crystal & space group & method & modulus of elasticity in shear [GPa] & modulus of elasticity in tension [GPa] & lab value \\
\hline
CsSc$_3$Te$_4$ & P6$_3$/mmc & r2SCAN+rVV10 & 24 & 62 & - \\
BaSb$_2$Zn$_2$ & Pnma & r2SCAN+rVV10 & 25 & 64 & - \\
Nb$_4$Si$_3$W & I4/mcm & r²SCAN & 130 & 327 & - \\
RbBa2Bi3O9 & P-3m1 & r²SCAN & 73 & 183 & - \\
Ni$_3$Te$_2$ & P2$_1$/m & r²SCAN & 37 & 97 & - \\
Mg$_5$NbRh$_6$ & P-3m1 & r²SCAN & 70 & 181 & - \\
TiTaNb & Fmm2 & r²SCAN & 38 & 104 & - \\
NaCl-type zirconium monoarsenide & - & r²SCAN & 68 & 173 & - \\
LuRh$_2$Tl & Fm-3m & r²SCAN & 59 & 156 & - \\
GeTe (germanium(II) telluride) & Cmcm & r2SCAN+D4 & 15 & 37 & GeTe (R3m): shear modulus 20 GPa (resonant ultrasound spectroscopy at room temperature), Young's modulus 50.9 GPa (resonant ultrasound spectroscopy at room temperature) \\
BaTeO3 & P21/m & r²SCAN & 23 & 60 & - \\
LaNi2Al3 & Cmcm & r²SCAN & 62 & 155 & - \\
Y4TeS2 & Cmcm & r2SCAN+rVV10 & 22 & 61 & - \\
Bi$_4$Ce$_3$Pd$_3$ & I-43d & r2SCAN+rVV10 & 28 & 75 & - \\
Cd$_7$InNa$_{12}$ & R-3 & r2SCAN+rVV10 & 8 & 21 & - \\
Ba$_2$MnO$_4$ & I4/mmm & r2SCAN+U & 57 & 145 & - \\